Simulation summary

We ran DFT (LDA) on intermetallic NiCo3 in Pm-3m, #221 and found that its theoretical Eg is 0.00 eV.
When intermetallic Ta2Nb2Pt in Cm, #8 (+2.4% axial strain in the [010] direction) is calculated with DFT-r2SCAN, the theoretical Eg is 0.00 eV.
We ran HSE06+D3(BJ) on V3S3SeTe2 in Cm, #8 (in the Mo3S3SeTe2 lattice) and found that its theoretical Eg is 0.49 eV.
When ordered Cd0.2Hg0.4Mg0.4Te in R3m, #160 is calculated with DFT-HSE06, the theoretical Eg is 0.86 eV.
When intermetallic Au2Pt in Immm, #71 is calculated with HISS, the theoretical Eg is 0.00 eV.
When ordered Mg0.2Cd0.8Te in Imm2, #44 is calculated with r2SCAN+D3(BJ), the theoretical Eg is 1.48 eV.
When KCN in Pmmn is calculated with vdW-DF3-opt1, the theoretical Eg is 4.90 eV.
We ran rMS-RPBEl on AgCuAl2O4 (silver copper aluminum oxide) in P-6m2, #187 ((0001) in-plane biaxial strain of +1%, no out-of-plane cell relaxation) and found that its theoretical Eg is 1.10 eV.
When ordered W0.75Mo0.25SO in Pm, #6 (-3% axial strain in the [100] direction) is calculated with HISS, the theoretical Eg is 1.59 eV.
We ran DFT-r2SCAN on intermetallic NbPt6Ga in P4/mmm, #123 and found that its theoretical Eg is 0.00 eV.
We ran MVS on YSH in P63/mmc and found that its theoretical Eg is 2.58 eV.
When Ga5P2As3 in C2 is calculated with SOGGA, the theoretical Eg is 1.09 eV. As measured, GaAs0.6P0.4 (alloy, F-43m) has a band gap of 1.91 eV (300 K).
We ran HISS+SOC on ordered ZnSn0.5Si0.5Sb0.5As1.5 in P1, #1 and found that its theoretical Eg is 1.29 eV.
We ran OFR2 on TiWRuC (titanium tungsten ruthenium carbide) in P-6m2, #187 and found that its theoretical Eg is 0.00 eV.
When normal spinel MgAl2O4 is calculated with SCAN0, the theoretical Eg is 8.40 eV.
We ran DFT-HSE06 on AuCd-type MoPt (shear strain of +1.2% between the [010] and [001] directions) and found that its theoretical Eg is 0.00 eV.
When ordered In0.5Al0.5P0.25Sb0.75 in R3m, #160 (-1% (0001) biaxial strain) is calculated with LAK, the theoretical Eg is 0.00 eV.
When Ca3MgO4 (calcium magnesium oxide) in Cmmm, #65 (-1.6% axial strain in the [001] direction) is calculated with DFT-HSE06, the theoretical Eg is 5.54 eV.
When CsRbK2ZnAs2 in R3m, #160 is calculated with DFT-r2SCAN, the theoretical Eg is 0.95 eV.
When ScLiSe2 (scandium lithium selenide) in R3m, #160 is calculated with optB88-vdW, the theoretical Eg is 1.27 eV.
When Sc2S (scandium sulfide) in P63/mmc, #194 (in the Sc2Se lattice) is calculated with DFT (LDA), the theoretical Eg is 0.00 eV.
When Zr2RuZn in P4/mmm is calculated with DFT-HSE06, the theoretical Eg is 0.00 eV.
When ZnGaNO in Pca21 is calculated with r2SCAN+rVV10, the theoretical Eg is 1.72 eV.
When BaP (barium phosphide) in P-62m, #189 (in the CaP lattice) is calculated with HSE03+SOC, the theoretical Eg is 0.34 eV.
We ran DFT-PBEsol on Hg3Zn4Se7 (mercury zinc selenide) in R3, #146 (in the Cd3Zn4Se7 lattice) and found that its theoretical Eg is 0.17 eV.
When ordered K0.5Na1.5Te in P-4m2, #115 is calculated with DFT-HSE06, the theoretical Eg is 2.79 eV.
When Hf3VO8 (hafnium vanadium oxide) in Immm, #71 is calculated with DFT-HSE06, the theoretical Eg is 2.61 eV.
When intermetallic ScHfZr3 in Cm, #8 ((001) in-plane biaxial strain of +2.4%, no out-of-plane cell relaxation) is calculated with DFT-PBEsol, the theoretical Eg is 0.00 eV.
When ZrCu5Ga in P4/mmm is calculated with DFT-HSE06 (remark: doubtful: it relaxed to a cell whose proportions differ from the given one's by over 8%), the theoretical Eg is 0.00 eV.
When ordered CdS0.2Te0.8 in R3m, #160 (in the Hg5STe4 lattice) is calculated with HSE03+SOC, the theoretical Eg is 0.65 eV.
We ran optB86b-vdW+SOC on intermetallic Fe3Co4Ga in P4/mmm, #123 and found that its theoretical Eg is 0.00 eV.
When ordered AlAs0.5Sb0.5 in P3m1, #156 (+1% (0001) biaxial strain) is calculated with PBE0, the theoretical Eg is 1.48 eV.